Simulation summary

Calculations on ScF$_{3}$ (space group P6$_{3}$/mmc, no. 194) (no spin) with r²SCAN+rVV10 yield a formation energy of -4.0 eV/atom. Measurements on ScF3 (Pm-3m) find a formation enthalpy of -389.4 kcal/mol (298 K). Calculations on N$_{3}$S$_{4}$Cl (space group Fmm2, no. 42) with r²SCAN+D4 yield a volume of 21 Å³/atom. Calculations on NiKCl$_{3}$ (space group Pnma, no. 62) with r²SCAN+U yield a largest atomic moment of 1.65 μB, a magnetisation of 0.00 T and a lead of parallel spins over the best other order of -105 meV per magnetic atom. With r²SCAN, we obtain for Hf$_{4}$Li$_{3}$As$_{5}$ (space group P$\bar{3}$m1, no. 164) a net magnetic moment of 0.0 μB/atom. Calculations on CoK$_{2}$H$_{7}$ (space group P3m1, no. 156) with r²SCAN yield a calculated band gap of 3.3 eV. Calculations on TaWC2 (space group R-3m) with GGA-PBE yield a volume of 11 Å³/atom. With r²SCAN+U+rVV10, we obtain for RuMnLiBr$_{6}$ (space group R3, no. 146) a largest atomic moment of 4.53 μB, a magnetisation of 0.21 T and a lead of parallel spins over the best other order of 1 meV per magnetic atom. Calculations on cubic SnNb$_{3}$ with r²SCAN yield a formation energy of -0.2 eV/atom. In experiments on NbSn0.3333 (alloy, Pm-3n), the formation enthalpy is -21.59 kJ/mol, or -0.1678 eV/atom (298 K, Knudsen effusion mass spectrometry at high temperature). Calculations on Mn$_{5}$Na$_{2}$Cl$_{12}$ (space group P2/m, no. 10) with r²SCAN+U+rVV10 (remark: the magnetic order is undecided) yield a largest atomic moment of 4.52 μB, a magnetisation of 0.65 T and a lead of parallel spins over the best other order of 0.0 meV per magnetic atom. With r²SCAN+rVV10, we obtain for ReLi$_{2}$I$_{6}$ (space group P$\bar{6}$2m, no. 189) a volume of 32 Å³/atom. Calculations on FeOF (space group P31m, no. 157) with r²SCAN+U yield a density of 4.63 g/cm³. Experimentally, FeOF (rutile, P42/mnm) has a density of 4.53 g/cm³ (directly observed density). With HSEsol, we obtain for Cs2PbI2Cl2 (space group I4/mmm) a net magnetic moment of 0.0 μB/atom. With r²SCAN, we obtain for RbSbF$_{6}$ (space group Fm$\bar{3}$m, no. 225) a volume of 26 Å³/atom. With GGA-PBE, we obtain for NH4BH4 (space group F-43m) a density of 0.54 g/cm³, an energy above competing phases of 45 meV/atom and a cohesive energy of 3.17 eV/atom. With GGA-PBE, we obtain for ordered Mg$_{0.5}$Zn$_{0.5}$SiO$_{3}$ (space group C2/c, no. 15) a formation energy of -2.5 eV/atom. With HSE06, we obtain for NaTlF4 (space group P3) a calculated band gap of 4.2 eV.